At the GGA-PBEsol level, NbAu2 [Immm] (remark: without LO-TO splitting) shows a highest zone-center phonon frequency of 176 cm-1.
According to HSE, HfCu4Au [F-43m] (remark: without LO-TO splitting) has a highest zone-center phonon frequency of 326 cm-1.
According to DFT-LDA, SnPbSi₂Te₆ [P312, #149] (remark: without LO-TO splitting) has a highest zone-center phonon frequency of 470 cm-1.
According to PET-OMat-S (machine-learned potential), Mg2Ti3Ag [P4/mmm] (remark: without LO-TO splitting) has a highest zone-center phonon frequency of 291 cm-1.
At the HSE level, Ta₅Ni₂ [I4/mmm, #139] (remark: without LO-TO splitting) shows a highest zone-center phonon frequency of 220 cm-1.
According to r²SCAN, SrLi2 [P6/mmm] (remark: without LO-TO splitting) has a highest zone-center phonon frequency of 298 cm-1.
According to HSE, Al3BN2P2 [P-4m2] (+0.8% biaxial strain in the (001) plane) (remark: without LO-TO splitting) has a highest zone-center phonon frequency of 738 cm-1.
At the MACE-MPA-0 (machine-learned potential) level, MgTa2C [R3m] (remark: without LO-TO splitting) shows a highest zone-center phonon frequency of 506 cm-1.
According to r²SCAN, In₅P₂As₂Sb [I4̄m2, #119] (remark: without LO-TO splitting) has a highest zone-center phonon frequency of 306 cm-1.
According to MACE-MPA-0 (machine-learned potential), W₃MoRu₂ [P4/mmm, #123] (remark: without LO-TO splitting) has a highest zone-center phonon frequency of 196 cm-1.
According to PET-MAD-S 1.6 (machine-learned potential), MoIr [P-6m2] (remark: without LO-TO splitting) has a highest zone-center phonon frequency of 201 cm-1.
At the MACE-MPA-0+D3(BJ) (machine-learned potential) level, K₅AuO₂Te [P4/mmm, #123] (remark: without LO-TO splitting) shows a highest zone-center phonon frequency of 574 cm-1.
According to HSE, LaGa₃Al [I4mm, #107] (remark: without LO-TO splitting) has a highest zone-center phonon frequency of 330 cm-1.
At the PET-OMAD-S (machine-learned potential) level, FeB-type HfSi [Pnma, #62] (at 2.5 gigapascals) (remark: without LO-TO splitting) shows a highest zone-center phonon frequency of 409 cm-1.
At the r²SCAN level, SrAg4Sb2 [R-3m] (remark: without LO-TO splitting) shows a highest zone-center phonon frequency of 140 cm-1.
At the r²SCAN level, Y₃Sc₂Al₂N₇ [R3̄m, #166] (remark: without LO-TO splitting) shows a highest zone-center phonon frequency of 683 cm-1.
At the HSE06+D3(BJ) level, CoAsO₄ [C2/m, #12] (-1.2% isotropic strain within the (100) plane) (remark: without LO-TO splitting) shows a highest zone-center phonon frequency of 747 cm-1.
At the r²SCAN level, BaP [Immm] (remark: without LO-TO splitting) shows a highest zone-center phonon frequency of 424 cm-1.
According to MACE-MPA-0 (machine-learned potential), BaRuAs [P4/nmm] (remark: without LO-TO splitting) has a highest zone-center phonon frequency of 235 cm-1.
According to PET-OMat-S (machine-learned potential), wurtzite BeS (at 3 gigapascals) (remark: without LO-TO splitting) has a highest zone-center phonon frequency of 622 cm-1.
According to HSE, RbF₂ [I4/mmm, #139] (remark: without LO-TO splitting) has a highest zone-center phonon frequency of 429 cm-1.
At the r²SCAN level, MgHg₄STe₄ [I4̄m2, #119] (remark: without LO-TO splitting) shows a highest zone-center phonon frequency of 270 cm-1.
At the PET-MAD-S 1.6 (machine-learned potential) level, HfPd [Cmcm, #63] (remark: without LO-TO splitting) shows a highest zone-center phonon frequency of 182 cm-1.
According to GGA-PBEsol, Al₄BAs₃Sb₂ [Cm, #8] (lattice parameters set to Ga₄BAs₃Sb₂ values) (remark: without LO-TO splitting) has a highest zone-center phonon frequency of 585 cm-1.
According to GGA-PBEsol, h-MgO (at 4 gigapascals) (remark: without LO-TO splitting) has a highest zone-center phonon frequency of 558 cm-1. When MgO (rocksalt, Fm-3m) at ambient pressure is measured, the highest zone-centre phonon is 396.5 cm⁻¹ (single crystal, 295 K, infrared reflectance).
At the r2SCAN+rVV10 level, PdO₂F₂ [P1̄, #2] (remark: without LO-TO splitting) shows a highest zone-center phonon frequency of 1190 cm-1.
At the r²SCAN level, HfTi3Ge2 [I4mm] (remark: without LO-TO splitting) shows a highest zone-center phonon frequency of 333 cm-1.
At the PET-OMAD-S (machine-learned potential) level, Hf5BN4 [I4/m] (at 6 GPa) (remark: without LO-TO splitting) shows a highest zone-center phonon frequency of 687 cm-1.
At the r²SCAN level, PbSiGe₂ [C2/m, #12] (remark: without LO-TO splitting) shows a highest zone-center phonon frequency of 375 cm-1.
At the SevenNet-0 (machine-learned potential) level, HfTi₂GeC₄ [P3m1, #156] (remark: doubtful: it relaxed to a cell whose proportions differ from the given one's by over 8%; without LO-TO splitting) shows a highest zone-center phonon frequency of 636 cm-1.
At the HSE level, Mg₃Zn₂O₅ [R3̄m, #166] (remark: without LO-TO splitting) shows a highest zone-center phonon frequency of 675 cm-1.
At the r²SCAN level, Hg₃S₂Se [Cmc2₁, #36] (remark: without LO-TO splitting) shows a highest zone-center phonon frequency of 271 cm-1.